PBE gives tetragonal rutile SnO2 (+0.8% biaxial strain in the (001) plane) a volume of 12.7 Å³/atom. Measurements on unstrained SnO2 (P42/mnm) find a volume of 11.92 Å³/atom (diffraction).

PBE gives monoclinic Ni3Sn2Sb2 (C2/m) (-0.5% uniaxial strain along [001]) a volume of 18.6 Å³/atom.

MACE-MPA-0+D3(BJ) (machine-learned potential) gives trigonal WMo3S4Se4 (P3m1) (-2% biaxial strain in the (0001) plane) a volume of 18.4 Å³/atom.

r2SCAN+D3(BJ) predicts that hexagonal PtS2 (P6_3/mmc) has a volume of 18.2 Å³/atom. In the lab, PtS2 (P-3m1) shows a volume of 18.26 Å³/atom (diffraction).

MACE-MPA-0 (machine-learned potential) predicts that wurtzite InSb has a volume of 36.1 Å³/atom. In experiments on InSb (F-43m), the volume is 34.12 Å³/atom (diffraction).

MACE-MPA-0 (machine-learned potential) gives monoclinic Pt4Ni4Ge3Sn5 (Pm) a volume of 18.0 Å³/atom.

PBE gives AlB2-type VB2 (P6/mmm) a volume of 7.9 Å³/atom. Measurements on it find a volume of 7.82 Å³/atom (diffraction).

LDA gives PdIn2 (Immm) a volume of 18.8 Å³/atom.

SevenNet-l3i5 (machine-learned potential) predicts that cubic Ca2FeI6 (Fm-3m) has a volume of 34.0 Å³/atom.

PBEsol gives Sc2InAlN4 (Pmmm) (+0.75% biaxial strain in the (001) plane) a volume of 11.0 Å³/atom.

PBEsol predicts that monoclinic Pb3Zn2SeTe4 (C2/m) (+1.6% uniaxial strain along [100]) has a volume of 30.1 Å³/atom.

PBEsol gives In3GaTe2Se2 (F222) (at 1.5 GPa) a volume of 26.1 Å³/atom.

PET-OMAD-S+D3(BJ) (machine-learned potential) predicts that demicheleite-(I) (BiSI) (-1.5% uniaxial strain along [010]) has a volume of 27.2 Å³/atom. When unstrained BiSI (Pnma) is measured, the volume is 29.62 Å³/atom (diffraction).

PBE+D3(BJ) predicts that cubic Se (Pm-3m) has a volume of 21.7 Å³/atom. Experiment gives Se (P21/c) a volume of 28.47 Å³/atom (173 K, diffraction).

PBE gives Ag a volume of 17.8 Å³/atom. As measured, it has a volume of 16.87 Å³/atom (diffraction).

PBEsol predicts that orthorhombic Hf2TiO6 (Immm) (at 8 GPa) has a volume of 9.9 Å³/atom.